Simulation summary

O4 Sn2 Ti1 [P42/mbc, No. 135], palladium dopant on a tin site, 1/8 substitution / revPBE0 / calculated energy gap between occupied and unoccupied states: 1.381 eV / total spin moment ms of the cell: 0.000 μ_B / highest spin magnetic moment among all atomic sites: 0.000 μ_B
Cr4GeC2As [P-6m2], (11-20) surface, 5.9 Å film / PBEsol+DMFT / highest long-lived on-site d-electron moment in the paramagnetic (PM) phase: 1.855 μ_B / max. instantaneous d moment: 2.602 μ_B
Al5 Cu1 Y3 [P-62m, No. 189] / OFR2 / calculated bandgap energy: 0.00 eV
Ag1 Al3 Ni1 [R3m, No. 160] / EAM (force field) / frequency of the lowest Γ-point optical mode (negative values denote imaginary frequencies): 65.28 cm^-1
In1 Li1 Se2 (10-10) surface [R-3m, No. 166], t_film = 7.9 Å / LDA / electron work function: 5.42 eV
Au1 Bi1 Cu1 In1 (11-20) surface [P3m1, No. 156], t_film = 6.5 Å / PBEsol / electronic DOS in a window of about ±0.2 eV centered on the Fermi energy: 0.539 states/eV per atom
Na2YScSe4 [P2/m] / HSE06 / V/N: 24.3 Å³/atom
N3 Ta1 Zr1 (100) surface [Pnma, No. 62], t_film = 11.4 Å / PET-OMAD-S (machine-learned potential) / γ_surf: 1.33 J/m²
Fe5Si [P-3m1], (11-20) surface, 3.9 Å film / PBEsol / nearest-neighbor distance averaged over all atoms: 2.357 Å / film thickness (nucleus to nucleus): 1.959 Å / shortest interatomic contact: 2.345 Å
Bi1 Ga1 Zn1 (110) surface [F-43m, No. 216], t_film = 9.3 Å / r2SCAN / γ_surf: 0.39 J/m²
Cu1 Mn1 Rb1 S1 Te1 [C2221, No. 20] / PBEsol (remark: not the ground state) / V/N: 24.6 Å³/atom
V6Au, (10-10) film, about 10 Å thick ({541} on the underlying cubic axes), with Mn for the outermost V / BEEF-vdW / electronic DOS in a window of about ±0.2 eV centered on the Fermi energy: 1.158 states/eV per atom
Fe1 Zn1 (110) surface [P4/mmm, No. 123], t_film = 10.7 Å / r2SCAN+rVV10 (remark: doubtful: it includes the strain energy of another functional's geometry) / γ_surf: 2.11 J/m²
ordered PbSe0.5Te0.5 (100) surface [Pmmn, No. 59], t_film = 17.7 Å / HSE12 / calculated direct gap Eg,dir: 1.186 eV [observed: bulk PbSe0.5Te0.5 (alloy, Fm-3m): band gap = 0.3 eV (300 K, optical gap)]
MgHf2S4 [C2/m], (001) surface, 11.0 Å film / WC (remark: doubtful: it includes the strain energy of another functional's geometry) / γ_surf: 1.68 J/m²
Br6 Cs2 Mn1, thin (111)-oriented layer, slab thickness of about 12 Å, indexed in the ordered cell, Cs atoms nearest the surface replaced with Tl / HSE06 / electron affinity: 5.97 eV
Ca3Ni7Si2 [R-3m] / optB88-vdW (remark: doubtful: it includes the strain energy of another functional's geometry) / ΔHf: -0.45 eV/atom
rhombohedral GeTe, tin dopant on a germanium site, 1/27 substitution / PBEsol / energy of substitution: -0.25 eV
YSeF [P63/mmc], (10-10) surface, 10.5 Å film / HSE06 / calculated direct gap Eg,dir: 2.936 eV
ordered PdTeSe0.5S0.5, atomically thin sheet / HISS / electronic DOS in a window of about ±0.4 eV centered on the Fermi energy: 0.294 states/eV per atom
Ir1 Ti2 [I4/mmm, No. 139], neutral titanium vacancy defect, in the iridium-rich limit, using a cell of 27 atoms / PBEsol / energy of formation: 2.67 eV
Cu2 La1 Sb2 Sr1 (11-20) surface [P-3m1, No. 164], t_film = 8.8 Å / SG4 (remark: doubtful: it includes the strain energy of another functional's geometry) / γ_surf: 1.04 J/m²
Br2 Cs1 I1 (11-20) surface [R-3m, No. 166], t_film = 6.4 Å / HSE06 / ionization energy: 6.98 eV
Br1 Cl3 Cu1 Fe1 [P1, No. 1] / EV93 / highest spin magnetic moment among all atomic sites: 3.669 μ_B